First-principles data

Task: estimate the PET-MAD-S 1.6 (machine-learned potential) result for MoPtAl2 in P4/mmm (-3% biaxial strain in the (001) plane).
Answer: volume 14.2 Å³/atom

Task: estimate the HSE06 result for Sc2NiAg in Fm-3m, cubic.
Answer: density of states within about 0.2 eV of the Fermi level 0.619 states/eV per atom and mean Fermi velocity 6.131 10⁵ m/s

Task: estimate the HSE06 result for Rh5Au4 in I4/mmm.
Answer: volume 15.4 Å³/atom

Q: What does r2SCAN+D3(BJ) give for Na4H4TeS3 in Cm, monoclinic?
A: The mean electron mass is 0.27 m_e.

Q: What does r²SCAN give for Rh2ZnB2 in I4/mmm, tetragonal?
A: The volume is 10.9 Å³/atom.

Q: What does PET-MAD-S 1.6 (machine-learned potential) give for MgZrAu2 in P6_3/mmc, hexagonal?
A: The energy of formation is -0.58 eV/atom.

Q: What does HSE06 give for CoNiAl2 in P4/mmm, tetragonal?
A: The energy of formation is -0.57 eV/atom.

Q: What does HSE06 give for CoAl7 in Fm-3m, cubic?
A: The density of states within about 0.2 eV of the Fermi level is 0.374 states/eV per atom.

Task: estimate the HISS+SOC result for CdInAlTe4 in I-4, tetragonal (same cell size and shape as ZnInAlTe4).
Answer: computed band gap 1.86 eV

Q: What does HSE06 give for ordered Mg0.5Zn0.5Ti in P4mm, tetragonal (same cell size and shape as MgSc2Zn)?
A: The density of states within about 0.2 eV of the Fermi level is 0.585 states/eV per atom and the mean Fermi velocity is 3.816 10⁵ m/s.

Task: estimate the PBEsol result for SrLaLiSSe2 in Cmcm.
Answer: hole mass (harmonic mean over directions) 0.719 m_e, shear modulus (Hill average) 20.11 GPa, Young's modulus (Hill average) 52.67 GPa, Poisson's ratio (Hill average) 0.310 and longitudinal speed of sound in a polycrystal 3.943 km/s

Task: estimate the SevenNet-0 (machine-learned potential) result for MnCo4Ga3 in R-3m, rhombohedral.
Answer: shear modulus (Hill average) 57.86 GPa, Young's modulus (Hill average) 157.2 GPa, elastic constant C11 304.9 GPa, elastic constant C12 150.8 GPa, elastic constant C13 113.1 GPa and elastic constant C33 304.3 GPa

Q: What does PBEsol give for ordered Zn0.75Hg0.25Se0.5S0.25Te0.25 in Pm, monoclinic?
A: The energy of formation is -0.47 eV/atom.

Task: estimate the r²SCAN result for rock-salt InN in Fm-3m (+4.5% shear strain between [110] and [001]) (remark: without LO-TO splitting).
Answer: top optical phonon 282 cm-1
Experimentally, InN (F-43m) has a highest zone-centre phonon of 457 cm⁻¹ (film, Raman scattering).

Task: estimate the PET-OMat-S+D3(BJ) (machine-learned potential) result for Ba2CaV2O8 in R-3m.
Answer: volume 15.4 Å³/atom

Q: What does r²SCAN give for NbV2C in Cmcm, orthorhombic?
A: The lattice constant a is 3.087 Å, the lattice constant b is 8.871 Å, the lattice constant c is 6.919 Å, the density is 7.250 g/cm³ and the mean distance to the nearest neighbour is 2.246 Å.